Calculated properties

| compound | symmetry | case | experimental value | theory | remark | average volume per atom [Å3/atom] |
|---|---|---|---|---|---|---|
| monoclinic O4WZn | - | - | volume 11.07 Å³/atom (293 K, diffraction) | HSE06 | - | 11.1 |
| trigonal Au5Bi2In2 | P-3m1, no. 164 | - | - | r2SCAN | doubtful: it relaxed to a cell whose proportions differ from the given one's by over 8% | 23.6 |
| tetragonal Hg2In3Li3Se8 | P-4, no. 81 | - | - | LDA | - | 26.1 |
| tetragonal Bi2CsMg2Rb | P4mm, no. 99 | - | - | PET-MAD-S 1.6 (machine-learned potential) | - | 37.2 |
| trigonal HfO6Zr2 | P-3m1, no. 164 | - | - | PBEsol | - | 10.7 |
| Zr4Pt2NiPd | Pm | -0.8% biaxial strain in the (001) plane | - | PBEsol | - | 18.0 |
| W3ReS7Te | P3m1 | - | - | r2SCAN+D3(BJ) | - | 18.8 |
| rhombohedral Hg2S3TeZn2 | R3m, no. 160 | biaxial ε∥ = -1%, (11-20) plane | - | PBEsol | - | 24.0 |
| trigonal Al4Cu5Ru | P3m1, no. 156 | - | - | r2SCAN | - | 13.3 |
| Cd5ZnS2Te4 | P3m1 | - | - | r2SCAN | - | 30.4 |
| rhombohedral CdSe3TeZn3 | R3m, no. 160 | - | - | Stillinger-Weber (force field) | - | 25.4 |
| tetragonal Cl4GaLi | I-4, no. 82 | at 0.5 GPa | - | SevenNet-l3i5 (machine-learned potential) | - | 27.7 |
| Pb4Cd2Se3Te3 | Cm | at 3 GPa | - | r2SCAN | - | 28.3 |
| orthorhombic Bi2FeO6 | Pnnm, no. 58 | - | - | PBEsol | - | 14.2 |
| Nb2AlC MAX phase | P63/mmc | - | - | PBEsol | - | 14.3 |
| trigonal MnO6SSr | P312, no. 149 | - | - | TM | - | 11.8 |
| monoclinic Be2CsI5 | C2, no. 5 | - | - | GAM | - | 41.7 |
| LaGaSe2 | Cm | - | - | PET-OMat-S (machine-learned potential) | - | 25.3 |
| V5ZnC2 | Immm | - | - | r2SCAN | - | 11.3 |
| CsHg | Pm-3m | - | - | vdW-DF3-opt2 | - | 44.2 |
| tetragonal Ga3Np | P4/mmm, no. 123 | +1.5% strain applied along the [110] axis | - | PBEsol | not the ground state | 18.6 |
| trigonal Ba3HfMn2O9 | P-3m1, no. 164 | - | - | r2SCAN | - | 12.6 |
| trigonal Al2CuNi3 | P3m1, no. 156 | - | - | MACE-MPA-0 (machine-learned potential) | - | 12.2 |
| WRu5Al4 | P4/mmm | at 5 GPa | - | PET-OMat-S (machine-learned potential) | - | 13.6 |
| orthorhombic AlCoCu | Imma, no. 74 | - | - | MACE-MPA-0 (machine-learned potential) | - | 12.9 |
| rhombohedral Nb2O8Sr3 | R-3m, no. 166 | - | - | HSE06 | - | 15.8 |
| monoclinic Ag4CuNiSn2 | Pm, no. 6 | -1% strain applied along the [100] axis | - | BLYP | doubtful: it relaxed to a cell whose proportions differ from the given one's by over 8% | 19.3 |
| orthorhombic C2H6Br5SeTa | Cmc2_1, no. 36 | - | - | PET-OMAD-S+D3(BJ) (machine-learned potential) | - | 18.0 |
| orthorhombic O8Ti3V | Immm, no. 71 | biaxial ε∥ = +0.75%, (100) plane | - | PBEsol | - | 10.3 |
| monoclinic As3Sr2Zn2 | C2/m, no. 12 | - | volume 23.86 Å³/atom (173 K, diffraction) | SevenNet-l3i5 (machine-learned potential) | - | 24.6 |
| tetragonal Al3B2Sb5 | I-4m2, no. 119 | - | - | PET-OMat-S (machine-learned potential) | - | 25.1 |
| trigonal GeSi3Sn4 | P3m1, no. 156 | - | - | r2SCAN | - | 27.4 |